- Ba3HfTi2O9 (Amm2), under uniaxial strain of +2.4% in the [001] direction: DFT-PBEsol conduction-band effective mass 0.81 m0
- Mg2CrSeO8 (Amm2): DFT-PBEsol (remark: doubtful) conduction-band effective mass 2.77 m0
- MgLa2O4 (I4/mmm): DFT-PBE conduction-band effective mass 0.63 m0
- ordered In0.5Al0.5Sb (P3m1), under uniaxial strain of -1% in the [11-20] direction: DFT (r2SCAN) conduction-band effective mass 0.08 m0
- ordered Mg0.5Zn0.5O (P-6m2): PBE+U conduction-band effective mass 0.26 m0
- MgCd2Zn3O6 (C222), (010) plane strained biaxially by -1%: PBEsol+D3 conduction-band effective mass 0.12 m0
- MoSSe, sheet, +1% biaxial strain in its plane: DFT-PBEsol conduction-band effective mass 0.47 m0
- Cd2WMoO8 (P2), -2.4% uniaxial strain along [001]: PBE+rVV10L conduction-band effective mass 1.82 m0
- HfZrTi2S8 (P3m1): DFT (r2SCAN) (remark: doubtful: the gap is so narrow that the bands may be inverted) conduction-band effective mass 0.71 m0
- ordered Ge1.5Si1.5N4 (P-6): DFT-PBEsol conduction-band effective mass 0.37 m0
- ordered In1.5Al0.5O3 (R3), (10-10) plane strained biaxially by +1%: DFT (LDA) conduction-band effective mass 0.22 m0
- YScAlN3 (Imm2), at 8 GPa: SCAN (remark: doubtful) conduction-band effective mass 0.31 m0
- TiWO5 (C2), keeping the HfWO5 lattice: DFT (r2SCAN) conduction-band effective mass 1.65 m0
- LiBiCr4O8 (I-4m2), +3.6% uniaxial strain along [100], other dimensions held: DFT-PBEsol conduction-band effective mass 0.78 m0
- YSc2In2N5 (R3m): DFT (r2SCAN) conduction-band effective mass 0.58 m0
- Cd4SSeTe2 (Pm): DFT (LDA) conduction-band effective mass 0.06 m0
- KLiNb2O6 (R32): DFT-PBE conduction-band effective mass 0.50 m0
- AlBNAs (P-6m2): r²SCAN+D3(BJ) conduction-band effective mass 0.19 m0
- Cd2SnGeO6 (R3), (0001) plane strained biaxially by -1%: DFT-PBE conduction-band effective mass 0.15 m0
- cristobalite-like boron orthophosphate: DFT (r2SCAN) conduction-band effective mass 0.56 m0
- MnSnCl6 (R3): rev-vdW-DF2 conduction-band effective mass 1.11 m0
- wurtzite copper monochloride (P63mc), under uniaxial strain of +0.8% in the [1-100] direction: revPBE conduction-band effective mass 0.29 m0; vs expt.: unstrained CuCl (F-43m): electron mass = 0.5 m_e (quoted handbook value)
- ZrSi5N8 (I-4), (001) plane strained biaxially by +1.5%: DFT-PBE (remark: doubtful) conduction-band effective mass 1.19 m0
- Ga2AlAs2Sb (Cm): DFT-PBEsol conduction-band effective mass 0.03 m0
- half-Heusler TaFeSb (F-43m): DFT (r2SCAN) conduction-band effective mass 0.35 m0
- cadmium monosulfide (P63mc), shear strain of +2.4% between the [11-20] and [1-100] directions: DFT (LDA) conduction-band effective mass 0.08 m0; vs expt.: unstrained CdS (wurtzite, P63mc): electron mass = 0.205 m_e (single crystal, exciton magneto-absorption)
- Mg4Ga2O7 (P63/mmc), at 4 GPa: DFT-PBEsol conduction-band effective mass 0.30 m0
- PbCdBr4, sheet: GLLB-SC conduction-band effective mass 0.63 m0
- YSc2AlN4 (Pm): DFT-PBEsol conduction-band effective mass 0.70 m0
- InGa2AlO6 (R3), -1.2% biaxial strain in the (0001) plane: DFT-PBE conduction-band effective mass 0.25 m0
- Ge2N2O (Cmc21): DFT-PBE conduction-band effective mass 0.31 m0
- ordered Hf0.5Ti0.5O2 (Pmmn), at 8 GPa: DFT-PBEsol conduction-band effective mass 0.89 m0